Computed values

Q: What does r²SCAN+rVV10 give for beta-gallium monosulfide?
A: The volume is 21.5 Å³ per atom.
In experiments on GaS (P63/mmc), the volume is 21.57 Å³/atom (diffraction).

Task: estimate the DFT (r2SCAN) result for a chemically disordered alloy of Zr$_3$Ge$_{0.25}$As$_{0.75}$ (P4$_2$/n).
Answer: mean nearest neighbour distances (Zr–Ge) 2.84 Å and mean nearest neighbour distances (Zr–As) 2.83 Å

Task: estimate the r²SCAN with HSE06 band edges result for antisite zinc on the vanadium sublattice in α-zinc pyrovanadate (C2/c) (remark: further charges may be stable).
Answer: transition level above valence band (+2/+1) 1.56 eV, transition level below conduction band (+2/+1) 2.48 eV, transition level above valence band (+1/0) 1.75 eV, transition level below conduction band (+1/0) 2.28 eV, transition level above valence band (0/-2) 2.16 eV and transition level below conduction band (0/-2) 1.87 eV

Task: estimate the r²SCAN with HSE06 band edges result for interstitial tantalum in monoclinic GeTa$_2$O$_6$ (Cc) (remark: further charges may be stable).
Answer: unpaired electrons (charge +5) 0.00, unpaired electrons (charge +3) 0.00, unpaired electrons (charge +2) 1 and unpaired electrons (charge +1) 0.00

Q: What does DD-RSH-CAM give for an oxygen vacancy in scheelite-type lanthanum orthoarsenate (remark: further charges may be stable)?
A: The transition level above valence band (+2/0) is 3.87 eV and the transition level below conduction band (+2/0) is 4.16 eV.

Q: What does r²SCAN with HSE06 band edges give for Ce on Mg's site in MgMoO4·H2O (P-1) (remark: further charges may be stable)?
A: The emission width at 300 K (electron capture at charge +2) is 0.67 eV.

Q: What does hybrid DFT (HSE06) give for a substitutional germanium impurity at the silicon site in beta-trisilicon tetranitride (P6$_3$/m)?
A: The metastable transition level above valence band (0/-1) is 5.65 eV, the metastable transition level below conduction band (0/-1) is 0.13 eV, the metastable transition level above valence band (-1/-2) is 3.84 eV and the metastable transition level below conduction band (-1/-2) is 1.94 eV.

Task: estimate the r²SCAN+rVV10 with HSE06 band edges result for antisite tellurium on the gallium sublattice in chalcopyrite copper gallium ditelluride.
Answer: transition level above valence band (+1/0) 0.36 eV, transition level below conduction band (+1/0) 1.03 eV, transition level above valence band (0/-1) 0.74 eV, transition level below conduction band (0/-1) 0.65 eV, transition level above valence band (-1/-2) 1.24 eV and transition level below conduction band (-1/-2) 0.15 eV

Task: estimate the r²SCAN+rVV10 with HSE06 band edges result for interstitial phosphorus in tetragonal In$_2$AsP (P-4m2).
Answer: unpaired electrons (charge +1) 0.00 and unpaired electrons (charge 0) 1

Q: What does r²SCAN with HSE06 band edges give for a sulfur vacancy in tetragonal zinc gallium sulfide (P-42m)?
A: The unpaired electrons (charge +2) is 0.00, the unpaired electrons (charge 0) is 0.00, the unpaired electrons (charge -1) is 1 and the unpaired electrons (charge -2) is 0.00.

Task: estimate the r²SCAN with HSE06 band edges result for interstitial Cu in 3C-SiC (F-43m) (in the growth that favours it most).
Answer: formation energy with Fermi level at valence band top (charge +1) 3.15 eV and formation energy with Fermi level at valence band top (charge 0) 5.33 eV

Task: estimate the r²SCAN+rVV10 result for monoclinic Rh$_2$TiTe$_3$ (P2$_1$/m).
Answer: states at Fermi level with spin-orbit coupling 0.60 per eV per atom

Task: estimate the r²SCAN with HSE06 band edges result for a substitutional nitrogen impurity at the oxygen site in rhombohedral Bi$_2$ZnZrO$_6$ (R3) (9b position, fractional coordinates 0.1, 0.73, 0.28).
Answer: transition level above valence band (+1/0) 1.13 eV, transition level below conduction band (+1/0) 3.13 eV, transition level above valence band (0/-1) 1.43 eV and transition level below conduction band (0/-1) 2.83 eV

Task: estimate the DFT (r2SCAN) result for a dilute solid solution of aluminum in body-centered cubic molybdenum (remark: it replaces Mo).
Answer: heat of solution from its element -0.69 eV, heat of solution at saturation 0.33 eV, change of volume -1.5 Å³ per solute atom and strongest binding with a neighbouring vacancy 0.03 eV

Task: estimate the DFT (r2SCAN) result for a (001) slab of alpha-NbPt$_3$ (terminated by 2 Pt, with NbPt beneath).
Answer: work function 5.25 eV

Q: What does hybrid DFT (HSE06) give for a substitutional calcium impurity at the gallium site neighboring a substitutional beryllium impurity at the gallium site in β-gallium sesquioxide (C2/m)?
A: The net spin moment (charge 0) is 0 μB, the net spin moment (charge -1) is 1 μB and the net spin moment (charge -2) is 0 μB.